{"compound": "Zr3NiGe2Si2", "space_group": "Pmm2", "method": "DFT (r2SCAN)", "unit cell dimension a [Å]": 3.812, "b-axis length [Å]": 7.065, "c lattice constant [Å]": 5.109, "mass density [g/cm³]": 6.442, "average nearest-neighbor distance [Å]": 2.559, "shortest Ni–neighbor distance in the first coordination shell [Å]": 2.392}
{"compound": "orthorhombic MnFe5PtCo", "space_group": "Amm2, No. 38", "system": "under 2.5 GPa pressure", "method": "DFT-PBEsol", "unit cell dimension a [Å]": 2.825, "b-axis length [Å]": 8.135, "c lattice constant [Å]": 8.120, "mass density [g/cm³]": 10.47, "average nearest-neighbor distance [Å]": 2.430, "shortest Mn–neighbor distance in the first coordination shell [Å]": 2.408}
{"compound": "cubic C12O12Ru4S4", "space_group": "I-43m, No. 217", "system": "under 3 GPa pressure", "method": "r2SCAN+rVV10", "unit cell dimension a [Å]": 9.617, "mass density [g/cm³]": 3.244, "average nearest-neighbor distance [Å]": 1.398, "shortest C–neighbor distance in the first coordination shell [Å]": 1.140, "maximum distance from C to its first-shell neighbors [Å]": 1.140, "relative volume change [%]": -10.50}
{"compound": "TmMn2Ge2", "space_group": "I4/mmm", "method": "DFT-PBEsol", "unit cell dimension a [Å]": 3.881, "c lattice constant [Å]": 10.69, "mass density [g/cm³]": 8.750, "average nearest-neighbor distance [Å]": 2.518, "shortest Mn–neighbor distance in the first coordination shell [Å]": 2.391, "maximum distance from Mn to its first-shell neighbors [Å]": 2.391, "measured": "a = 3.954, c = 10.823 Å (polycrystal, 300 K, powder X-ray diffraction)"}
{"compound": "triclinic XeN2O4F2", "space_group": "P-1, No. 2", "method": "rVV10", "unit cell dimension a [Å]": 4.576, "b-axis length [Å]": 5.147, "c lattice constant [Å]": 6.180, "mass density [g/cm³]": 3.076, "average nearest-neighbor distance [Å]": 1.487}
{"compound": "monoclinic TaW7", "space_group": "C2/m, No. 12", "system": "under uniaxial strain of +1.6% in the [100] direction", "method": "DFT (r2SCAN)", "unit cell dimension a [Å]": 5.598, "b-axis length [Å]": 8.962, "c lattice constant [Å]": 5.254, "mass density [g/cm³]": 18.79, "average nearest-neighbor distance [Å]": 2.742, "shortest W–neighbor distance in the first coordination shell [Å]": 2.738}
{"compound": "rhombohedral TcAgF6", "space_group": "R-3, No. 148", "method": "DFT (r2SCAN)", "remark": "doubtful: two programs disagree under PBEsol", "unit cell dimension a [Å]": 5.129}
{"compound": "monoclinic Pb2Cd2SSe3", "space_group": "Cm, No. 8", "system": "under 3 GPa pressure", "method": "hybrid DFT (HSE06)", "unit cell dimension a [Å]": 13.55, "b-axis length [Å]": 4.096, "c lattice constant [Å]": 7.099, "mass density [g/cm³]": 7.778, "average nearest-neighbor distance [Å]": 2.824, "shortest S–neighbor distance in the first coordination shell [Å]": 2.745}
{"compound": "monoclinic LiScTaCoCu2Al3", "space_group": "Pm, No. 6", "system": "-1.6% (001) biaxial strain", "method": "DFT (r2SCAN)", "unit cell dimension a [Å]": 6.137, "b-axis length [Å]": 3.777, "c lattice constant [Å]": 6.403, "mass density [g/cm³]": 6.236, "average nearest-neighbor distance [Å]": 2.463, "shortest Li–neighbor distance in the first coordination shell [Å]": 2.569}
{"compound": "CaTiCl6", "space_group": "R-3", "method": "hybrid DFT (HSE06)", "unit cell dimension a [Å]": 6.410, "c lattice constant [Å]": 17.51, "mass density [g/cm³]": 2.404, "average nearest-neighbor distance [Å]": 2.392}
{"compound": "rhombohedral GeBi6Te10", "space_group": "R-3m, No. 166", "system": "-3.6% (0001) biaxial strain", "method": "r2SCAN+D3(BJ)", "unit cell dimension a [Å]": 4.209, "c lattice constant [Å]": 108.8, "mass density [g/cm³]": 7.766, "average nearest-neighbor distance [Å]": 3.034, "shortest Bi–neighbor distance in the first coordination shell [Å]": 3.022, "maximum distance from Bi to its first-shell neighbors [Å]": 3.242, "measured": "unstrained GeBi6Te10 (R-3m): a = 4.357, c = 101.918 Å (300 K, powder XRD); unstrained GeBi6Te10 (trigonal, R-3m): density 7.769 g/cm³ (calculated from lattice parameters)"}
{"compound": "Co7Sn", "space_group": "Fm-3m", "method": "DFT-PBEsol", "unit cell dimension a [Å]": 7.154, "mass density [g/cm³]": 9.636, "average nearest-neighbor distance [Å]": 2.529, "shortest Co–neighbor distance in the first coordination shell [Å]": 2.529, "maximum distance from Co to its first-shell neighbors [Å]": 2.529}